When Sc4Cr2MnReC2Si4 [P1] is calculated with r2SCAN meta-GGA (remark: doubtful), the volume is 14.7 Å³ per atom.
When BaMg2AuAg [I4mm] is calculated with r2SCAN+SOC, the volume is 25.7 Å³ per atom.
When monoclinic ordered Al0.5Ga1.5S3 [Cm] is calculated with vdW-DF2, the volume is 26.3 Å³ per atom.
When tetragonal Ru4Co3NiAl8 [I4/mmm] is calculated with PET-OMat-S (machine-learned potential), the volume is 12.7 Å³ per atom.
When rhombohedral Ge4S2SeTe [R3m] is calculated with DFT (PBEsol), the volume is 21.6 Å³ per atom.
We ran PET-MAD-S 1.6 (machine-learned potential) on rhombohedral Na3VTe4 [R3m] and found that its volume is 30.7 Å³ per atom.
When rhombohedral UO2Cl2 [R-3m] is calculated with LDA+U, the volume is 18.8 Å³ per atom. Experimentally, UO2Cl2 (Pnma) has a volume of 20.99 Å³/atom (diffraction).
When rhombohedral Sr2AuN [R-3m] is calculated with rev-vdW-DF2, the volume is 24.5 Å³ per atom. Experiment gives Sr2AuN (Cmcm) a volume of 23.61 Å³/atom (diffraction).
We ran DFT (PBEsol) on CaLaPd2As2 [P-3m1] and found that its volume is 21.2 Å³ per atom.
We ran r2SCAN meta-GGA on orthorhombic Hf6Fe5Co [Immm] and found that its volume is 15.4 Å³ per atom.
We ran r2SCAN meta-GGA on monoclinic Li2HgSnS3Te [Cm] and found that its volume is 25.2 Å³ per atom.
We ran r2SCAN meta-GGA on hexagonal ZrNi2Sn [P6_3/mmc] and found that its volume is 15.8 Å³ per atom. When ZrNi2Sn (Fm-3m) is measured, the volume is 15.38 Å³/atom (diffraction).
When TiNbCu [P4/nmm] is calculated with HSE06 hybrid DFT, the volume is 15.5 Å³ per atom.
We ran DFT (PBEsol) on orthorhombic ordered AlP0.5As0.5 [Pmn2_1] and found that its volume is 21.7 Å³ per atom.
We ran r2SCAN meta-GGA on trigonal Ni2AgIn [P-3m1] and found that its volume is 16.4 Å³ per atom.
When RbKMg2Bi2 [P4mm] is calculated with DFT (PBEsol), the volume is 34.1 Å³ per atom.
We ran r2SCAN meta-GGA on tetragonal CaRuB [P4/nmm] and found that its volume is 21.4 Å³ per atom.
We ran PET-OMat-S (machine-learned potential) on orthorhombic LaAg2Al2 [Fmmm] and found that its volume is 21.8 Å³ per atom.
We ran PET-OMat-S (machine-learned potential) on Ir3Rh3Pt2Al8 [Fmm2] and found that its volume is 13.9 Å³ per atom.
We ran r2SCAN meta-GGA on rhombohedral ordered K2.5Li0.5Sb [R-3m] and found that its volume is 37.6 Å³ per atom.
We ran r2SCAN meta-GGA on rhombohedral Sc2O3 [R-3c] and found that its volume is 11.8 Å³ per atom. Experiment gives Sc2O3 (Ia-3) a volume of 11.80 Å³/atom (diffraction).
We ran HSE06 hybrid DFT on Sc3ZrO6 [P21/m] and found that its volume is 11.0 Å³ per atom.
We ran PET-OMat-S (machine-learned potential) on orthorhombic Mg5Rh6Te [Cmmm] and found that its volume is 15.4 Å³ per atom.
When V3Cr3W2 [R-3m] is calculated with DFT (PBEsol), the volume is 13.1 Å³ per atom.
We ran DFT (PBEsol) on cubic V2CrMn [Fm-3m] and found that its volume is 11.7 Å³ per atom.
We ran MACE-MPA-0 (machine-learned potential) on monoclinic Pb6STeSe4 [Cm] and found that its volume is 30.6 Å³ per atom.
We ran DFT (PBEsol) on InGa3AsSb3 [R3m] and found that its volume is 28.5 Å³ per atom.
We ran r2SCAN meta-GGA on Ga3AlN2P2 [P1] and found that its volume is 15.3 Å³ per atom.
We ran PET-OMat-S (machine-learned potential) on triclinic ordered V6Mo0.5W0.5 [P-1] and found that its volume is 13.8 Å³ per atom.
When LiMg3W2Pd18 [I4mm] is calculated with r2SCAN meta-GGA, the volume is 15.0 Å³ per atom.
We ran PET-OMAD-S (machine-learned potential) on hexagonal C40 TiSi2 and found that its volume is 13.8 Å³ per atom. Experiment gives TiSi2 (Fddd) a volume of 14.14 Å³/atom (diffraction).
When tetragonal Ba4LiAg3Cu4As8 [I-42m] is calculated with r2SCAN meta-GGA, the volume is 21.3 Å³ per atom.